Computed values

At the r2SCAN+U level, triclinic Na<sub>2</sub>Ni<sub>3</sub>O<sub>7</sub> (space group P-1, #2) shows a volume of 10.7 Å³/atom.

According to r²SCAN, triclinic V<sub>2</sub>Mo<sub>4</sub>O<sub>17</sub> (space group P-1, #2) has a volume of 13.7 Å³/atom.

According to r2SCAN+rVV10, rhombohedral Ba<sub>4</sub>Pt<sub>2</sub>HfTiO<sub>12</sub> (space group R3m, #160) has a volume of 14.1 Å³/atom.

According to r2SCAN+U, Fe3CrV4O16 (space group C2) has a volume of 12.0 Å³/atom.

At the r²SCAN level, cubic KCu (space group Fm-3m, #225) (no spin) shows a volume of 37.7 Å³/atom.

At the r²SCAN level, orthorhombic MgAl<sub>3</sub>SnN<sub>5</sub> (space group C222<sub>1</sub>, #20) shows a volume of 11.7 Å³/atom.

At the r²SCAN level, langasite-type BNGS shows a volume of 14.3 Å³/atom.

At the r2SCAN+rVV10 level, BaSiO3 (space group P212121) shows a volume of 15.8 Å³/atom.

According to r²SCAN, rhombohedral Rb<sub>2</sub>CaHgF<sub>6</sub> (space group R3, #146) has a volume of 19.8 Å³/atom.

At the r²SCAN level, monoclinic Sc<sub>2</sub>AlN<sub>3</sub> (space group C2/m, #12) shows a volume of 11.3 Å³/atom.

According to r2SCAN+rVV10, α-tetraselenium tetranitride has a volume of 18.1 Å³/atom.

According to r²SCAN, tetragonal PdTi<sub>39</sub>N<sub>40</sub> (space group I4, #79) has a volume of 9.5 Å³/atom.

At the r²SCAN level, monoclinic RbAgZrSeS<sub>2</sub> (space group P2<sub>1</sub>/m, #11) shows a volume of 25.6 Å³/atom.

At the r²SCAN level, HfSi2P4 (space group R3m) shows a volume of 21.0 Å³/atom.

At the r²SCAN level, rhombohedral Ni<sub>3</sub>InPbS<sub>2</sub> (space group R-3m, #166) shows a volume of 16.8 Å³/atom.

At the HSE06 level, orthorhombic CuGaSiTe<sub>4</sub> (space group I222, #23) shows a volume of 31.9 Å³/atom.

According to r²SCAN, monoclinic Ca<sub>4</sub>H<sub>5</sub>(NH)(NH<sub>2</sub>) (space group Cm, #8) has a volume of 11.7 Å³/atom.

At the r²SCAN level, trigonal Zr<sub>5</sub>Cd<sub>2</sub>B<sub>8</sub>Bi (space group P3m1, #156) shows a volume of 13.8 Å³/atom.

At the r²SCAN level, Na2(NO2)(NO3) (space group C2) shows a volume of 12.4 Å³/atom.

According to HSE06, cubic BaLaAlSnO<sub>6</sub> (space group F-43m, #216) has a volume of 12.4 Å³/atom.

According to r²SCAN, hexagonal BaPtZn (space group P6<sub>3</sub>/mmc, #194) has a volume of 26.1 Å³/atom.

At the r²SCAN level, hexagonal NbMnSi (space group P-62m, #189) shows a volume of 14.4 Å³/atom. In the lab, it shows a volume of 14.07 Å³/atom (diffraction).

At the r2SCAN+U level, triclinic FeAlSi<sub>4</sub>O<sub>11</sub> (space group P1, #1) shows a volume of 13.6 Å³/atom.

At the r²SCAN level, Ti14Sn4TaMoO40 (space group P-1) shows a volume of 10.9 Å³/atom.